DFT results

Compound, Space group, Case, Functional, Remark, Result, expt.
RbLaHgTe3, "Cmcm, #63", -, r²SCAN+rVV10, -, zz component of the Hg electric-field-gradient tensor in its principal axis system -14.2 ×10²¹ V/m²; mercury electric field gradient (EFG) asymmetry parameter 0.43; absolute value of eQV_zz/h at the mercury nucleus 133 MHz; maximum mercury nuclear quadrupole resonance (NQR) frequency 68.4 MHz, -
Zr3IrAl3Si2, "P-62m, #189", -, r²SCAN, -, zz component of the Ir electric-field-gradient tensor in its principal axis system -0.90 ×10²¹ V/m²; iridium electric field gradient (EFG) asymmetry parameter 0.00, -
AgZnInF6, "P-31c, #163", hole carriers, HSE06 + SOC, "The holes are so heavy that they may hop rather than move in bands, which the calculation assumes", peak thermoelectric power factor per relaxation time at room temperature 19 ×10¹⁰ W/(m K² s), -
YPt2Ge2, P4/nmm, -, r²SCAN, -, width of the hyperbolic region 0.00 eV, -
Bi2OS2(001) (P4/nmm) deposited on SrBi2Ta2O9(100) (Cmc2_1), -, -, r²SCAN+rVV10 with HSE06 band edges, -, band offset VBM(film) − VBM(substrate) 2.41 eV; band offset CBM(film) − CBM(substrate) -0.67 eV, -
Cr(O2)F2, "C2/m, #12", -, r²SCAN+rVV10, -, calculated band gap 1.03 eV, -
MnAuAsO, "P4/nmm, #129", -, r²SCAN + SOC, -, magnetocrystalline anisotropy K -1.11 MJ/m³; magnetocrystalline anisotropy energy -0.52 meV per magnetic atom, -
Nb3Fe8Ir, "R3m, #160", -, r²SCAN, -, zz component of the Ir electric-field-gradient tensor in its principal axis system 0.01 ×10²¹ V/m², -
Sr3In4Pb, "Cmcm, #63", hole carriers, HSE06 + SOC, -, thermoelectric power (TEP) at 900 K with doping of 1e+18 per cubic centimetre 3 μV K⁻¹; thermoelectric power (TEP) at 900 K with doping of 1e+19 per cubic centimetre 3 μV K⁻¹; thermoelectric power (TEP) at 900 K with doping of 1e+20 per cubic centimetre 5 μV K⁻¹, -
Cs2HgCd2Se4, "C2/m, #12", -, r²SCAN+rVV10, -, absolute value of eQV_zz/h at the mercury nucleus 423 MHz; maximum mercury nuclear quadrupole resonance (NQR) frequency 212 MHz, -
Ba2Mg4AuGe3, "P-4m2, #115", -, r²SCAN, -, zz component of the Au electric-field-gradient tensor in its principal axis system 34.4 ×10²¹ V/m²; gold electric field gradient (EFG) asymmetry parameter 0.00, -
iridium trioxide, "R-3c, #167", -, r²SCAN, -, zz component of the Ir electric-field-gradient tensor in its principal axis system 12.3 ×10²¹ V/m²; iridium electric field gradient (EFG) asymmetry parameter 0.00; absolute value of eQV_zz/h at the iridium nucleus 242 MHz; maximum iridium nuclear quadrupole resonance (NQR) frequency 121 MHz, -
LaPdP, P63/mmc, electrons, HSE06 + SOC, -, thermoelectric power (TEP) at 900 K with doping of 1e+19 per cubic centimetre -6 μV K⁻¹, -
SrPt2ZnSi2, "P-3m1, #164", -, r²SCAN, -, daylight transmittance of a 10 nm film 36 %, -
La2CuCoO6, "P2_1/c, #14", -, r²SCAN+U, -, calculated band gap 0.58 eV, -
monoclinic cupric oxide, "C2/c, #15", -, r²SCANh, -, volume 10.6 A^3/atom, volume = 10.13 Å³/atom (diffraction)
Fm-3m PbF2(110) on I-43m Li3NbO4(110), -, -, r²SCAN+rVV10 with HSE06 band edges, this method missed its lab check, band offset CBM(film) − CBM(substrate) -0.53 eV, -
Cs2AuTaSe4, "Fddd, #70", Au-197 Moessbauer spectrometry, r²SCAN+rVV10, -, Mössbauer quadrupole splitting of gold -1.46 mm/s; zz component of the Au electric-field-gradient tensor in its principal axis system -13.7 ×10²¹ V/m²; gold electric field gradient (EFG) asymmetry parameter 0.15, -
C12H13NO3, P21, -, r²SCAN+rVV10 shifted to the HSE06 gap, -, direct absorption onset at α = 10 μm⁻¹ 5.65 eV, -
KGdMgTe3, "Cmcm, #63", -, r²SCAN+rVV10, -, average spin moment per Gd atom including induced moments 7 μB, -
Sr2Mg2P3, "C2/m, #12", n-type carriers, HSE06 + SOC, -, thermoelectric power (TEP) at room temperature with doping of 1e+21 per cubic centimetre -10 μV K⁻¹, -
LaCo2SnSb, "P4/nmm, #129", -, r²SCAN + SOC, -, orbital contribution to the La magnetic moment with spins oriented along the a axis -0.008 μB, -
IrHCl6, C2/m, 193Ir Mössbauer spectrum, r²SCAN+rVV10, -, Mössbauer quadrupole splitting of iridium -3.08 mm/s; zz component of the Ir electric-field-gradient tensor in its principal axis system -18.5 ×10²¹ V/m²; iridium electric field gradient (EFG) asymmetry parameter 0.71, -
ZrPdAuAl, "P6_3mc, #186", Au-197 Moessbauer spectrometry, r²SCAN, -, Mössbauer quadrupole splitting of gold -0.07 mm/s; zz component of the Au electric-field-gradient tensor in its principal axis system -0.70 ×10²¹ V/m²; gold electric field gradient (EFG) asymmetry parameter 0.00, -